DFT results

r2SCANh gives Be2C in P63mc a calculated least direct gap of 3.74 eV, a density of 2.47 g/cm³ and an energy above competing phases of 37 meV/atom. As measured, Be2C (Fm-3m) has a density of 2.44 g/cm³ (X-ray). HSE06 gives Cs₃CaInSn₃ in #62 a calculated least direct gap of 1.20 eV and a calculated band gap with spin-orbit coupling of 1.19 eV. HSE06 gives Be2AsP3 in Imm2 a calculated least direct gap of 0.17 eV. r2SCAN gives Li7V5S12 in P-1 a calculated least direct gap of 0.28 eV. r2SCAN gives CuTi2N3 in R-3m a calculated least direct gap of 1.18 eV. HSE06 gives calcium carbonate in #62 a calculated least direct gap of 6.65 eV. HSE06 predicts that ordered Hg₀.₅Zn₀.₅As₂ in #1 has a calculated least direct gap of 0.65 eV. HSE06 gives W₂₆S₅₃ in #8 a calculated least direct gap of 1.79 eV. HSE06 predicts that scheelite hafnium germanate has a calculated least direct gap of 6.36 eV. HSE06 predicts that LaOsO4 in P21/c has a calculated least direct gap of 2.28 eV. r2SCAN predicts that marcasite-type NiSe2 in Pnnm has a calculated least direct gap of 0.54 eV and a calculated band gap with spin-orbit coupling of 0.32 eV. HSE06 predicts that BZO in #140 has a calculated least direct gap of 4.70 eV. Experiment gives BaZrO3 (cubic perovskite, Pm-3m) a smallest direct gap of 4.89 eV (UV-visible transmittance). r2SCAN+U gives Zn₂FeScO₅ in #156 a calculated least direct gap of 1.95 eV. HSE06 gives SrYAlTiO6 in P42/n a calculated least direct gap of 4.73 eV and a calculated band gap with spin-orbit coupling of 4.73 eV. PBE0 gives LaZrF₇ in #4 a calculated least direct gap of 9.41 eV, a density of 3.80 g/cm³ and an energy above competing phases of 0 meV/atom. r2SCAN+U gives Li₃MnO₂F₂ in #9 a calculated least direct gap of 1.65 eV. r2SCAN+U gives Zn₃VO₅ in #2 a calculated least direct gap of 1.75 eV. HSE06 gives Zn₄Be₃Se₇ in #146 a calculated least direct gap of 3.47 eV and a calculated band gap with spin-orbit coupling of 3.32 eV. HSE06 predicts that HgTeS₃ in #4 has a calculated least direct gap of 2.36 eV and a calculated band gap with spin-orbit coupling of 2.24 eV. r2SCAN gives LuSc₃O₆ in #148 a calculated least direct gap of 4.31 eV. r2SCAN+U gives Sr₄Ni₂O₇ in #64 a calculated least direct gap of 0.94 eV. HSE06 predicts that (CH₃Cl)₂(Cl₂) in #2 has a calculated least direct gap of 4.38 eV. HSE06 gives rhenium dinitride in #205 a calculated least direct gap of 1.67 eV. r2SCAN predicts that Mg3NbO5 in P321 has a calculated least direct gap of 1.03 eV.